Simulation summary

Sc6IrCo5 (Cmmm), +3% uniaxial strain along [001] by GGA-PBEsol -> volume 15 Å³/atom
In (P63/mmc) by PET-OMAD-S (machine-learned potential) -> volume 26 Å³/atom; vs measured: In (I4/mmm): volume 26.02 Å³/atom (diffraction)
Mo2 N2 Ru1 Si1 (P4mm) by TM -> volume 11 Å³/atom
Hf1 N4 Ti2 V1 (Cm) by GGA-PBEsol -> volume 10 Å³/atom
ordered Sn₀.₅Ge₁.₅Pb₃ (I4̄m2), +3% equibiaxial strain in (001) by GGA-PBEsol -> volume 35 Å³/atom
Ti6SnBi2 (P-62m) by r²SCAN -> volume 20 Å³/atom
Ba1 Cl1 Se1 (C2/m) by r²SCAN -> volume 31 Å³/atom
ordered Cu₅Al₀.₅In₀.₅ (P6̄2m), +2% equibiaxial strain in (0001) by GGA-PBEsol -> volume 13 Å³/atom
TaNbAs2 (Imm2), +1.2% biaxial strain in the (001) plane by PET-OMat-S (machine-learned potential) -> volume 18 Å³/atom
Cl6 Ga1 Ta2 (C2/m), -1% equibiaxial strain in (001) by r2SCAN+rVV10 -> volume 23 Å³/atom
Y4SnPTe2 (Imma), C2/m order with 62% unlike pairs by r²SCAN -> volume 28 Å³/atom
Cl6 Cs2 Na1 Yb1 (Fm3̄m) by r2SCAN+rVV10 -> volume 29 Å³/atom
In4 O12 Sc1 Y3 (Pm) by r²SCAN -> volume 13 Å³/atom
C₂H₇N₃S₂ (P1̄) by r2SCAN+rVV10 -> volume 10 Å³/atom
μ-Nb₇Ni₆, -2% [11̄00] uniaxial strain by PET-OMAD-S (machine-learned potential) -> volume 14 Å³/atom
B2Cl3I3 (P-6), at 0.5 GPa by r2SCAN+D3(BJ) -> volume 33 Å³/atom